Calculated properties

Q: What does r2SCAN give for VRuCoCd (No. 99)?
A: The electronic DOS in a window of about ±0.2 eV centered on the Fermi energy is 0.492 states/eV per atom, the Voigt–Reuss–Hill shear modulus is 75.90 GPa, the E_VRH is 199.8 GPa, the c11 is 306.1 GPa, the c12 is 145.8 GPa and the c13 is 141.5 GPa.

Q: What does N12 give for Rb2ZnPo2 (Ibam) (remark: doubtful)?
A: The harmonic average of the effective mass of holes over crystal directions is 0.578 m_e.

Task: estimate the r²SCAN+rVV10 result for Pb2H2Cl4 (No. 14).
Answer: density ρ 4.508 g/cm³, average nearest-neighbor distance 1.981 Å, lattice parameter a 8.925 Å, length of lattice vector b 5.737 Å, β angle of the conventional unit cell 118.1 degrees and average distance from the Pb site to the atoms in its nearest-neighbour shell 2.464 Å

Q: What does SevenNet-0 (machine-learned potential) give for Pb6SnO8 (No. 225)?
A: The Voigt–Reuss–Hill shear modulus is 33.93 GPa, the E_VRH is 89.52 GPa, the c11 is 138.8 GPa, the c12 is 54.34 GPa, the c44 is 29.30 GPa and the Poisson's ratio from the Hill-averaged bulk and shear moduli is 0.319.

Task: estimate the vdW-DF-cx result for Mo2WN (P63/mmc).
Answer: electronic DOS in a window of about ±0.2 eV centered on the Fermi energy 0.679 states/eV per atom

Q: What does PET-OMat-S (machine-learned potential) give for NbRh2Co (No. 40)?
A: The bulk modulus K is 219 GPa.

Task: estimate the LDA result for ordered La2In0.5Ga0.5N (No. 187).
Answer: electronic DOS in a window of about ±0.2 eV centered on the Fermi energy 1.068 states/eV per atom

Task: estimate the r²SCAN+rVV10 result for C10H8 (P21/c) (at 0.5 GPa).
Answer: harmonic average of the effective mass of holes over crystal directions 2.071 m_e

Q: What does HSE06 give for Sn4CdSe2Te3 (No. 160) (constrained to the Pb4CdSe2Te3 lattice)?
A: The calculated direct band gap is 0.751 eV.

Task: estimate the r2SCAN result for HfZr3Ni2Ge2Si2 (Cm) (-1.5% biaxial strain in the (010) plane).
Answer: lattice parameter a 9.682 Å, length of lattice vector b 3.955 Å, unit cell dimension c 9.452 Å, density ρ 8.015 g/cm³, average nearest-neighbor distance 2.477 Å and smallest first-neighbour distance of hafnium 2.736 Å

Task: estimate the optB88-vdW result for ordered Hf0.5Zr0.5Fe2 (No. 216).
Answer: net spin moment 1.07 μ_B/atom

Q: What does MN15-L give for CsNaGeF6 (No. 149)?
A: The average electron effective mass is 1.01 m_e.

Task: estimate the PET-OMat-S (machine-learned potential) result for WRuNi2 (No. 139).
Answer: lowest zone-center optical phonon frequency (negative if imaginary) 121.7 cm⁻¹

Task: estimate the PET-OMat-S (machine-learned potential) result for Ba4NiAgO8 (No. 65).
Answer: mean atomic volume 16.2 Å³/atom

Q: What does PET-OMat-S (machine-learned potential) give for MnRu4CuGa2 (P4/mmm)?
A: The Voigt–Reuss–Hill shear modulus is 90.12 GPa, the E_VRH is 236.4 GPa, the c11 is 366.7 GPa, the c12 is 83.47 GPa, the c13 is 177.3 GPa and the c33 is 272.1 GPa.

Task: estimate the SevenNet-l3i5 (machine-learned potential) result for Au4Ag3 (No. 71).
Answer: bulk modulus K 117 GPa

Task: estimate the SevenNet-l3i5 (machine-learned potential) result for Ba2LaRuO6 (No. 148) (ε_[1-100] = -0.8%, uniaxial).
Answer: total energy per atom referenced to zero strain -0.220 meV/atom and uniaxial stress (tension positive) -0.006 GPa

Q: What does r2SCAN give for SrCaCo8Sn4 (I422)?
A: The E_f is -0.08 eV/atom.

Task: estimate the r2SCAN result for A15 Mo3Si (Pm-3n) (+3% biaxial strain in the (001) plane).
Answer: reflectance at 589 nm 59.04 %, refractive index at a wavelength of 589 nm 4.424, refractive index at a wavelength of 193 nm 1.751 and imaginary part of the refractive index at 193 nm 2.708

Task: estimate the r2SCAN result for SrMnSeO6 (No. 149).
Answer: S-wave velocity of the polycrystalline material 3.552 km s⁻¹ and Debye temperature from elastic constants 507.9 K

Task: estimate the HSE06 result for NaInAs (C2/m).
Answer: calculated direct band gap 0.920 eV and harmonic average of the effective mass of holes over crystal directions 0.402 m_e

Q: What does MACE-MPA-0 (machine-learned potential) give for Ti5WRu4 (No. 123) (at a pressure of 2 GPa)?
A: The mean atomic volume is 14.7 Å³/atom.

Task: estimate the r2SCAN result for B1 cadmium selenide (ε_[001] = +1.5%, uniaxial).
Answer: mean atomic volume 23.2 Å³/atom
When unstrained CdSe (P63mc) is measured, the volume is 28.05 Å³/atom (diffraction).

Q: What does PBEsol give for PdZn2Al (No. 194)?
A: The mean atomic volume is 15.1 Å³/atom.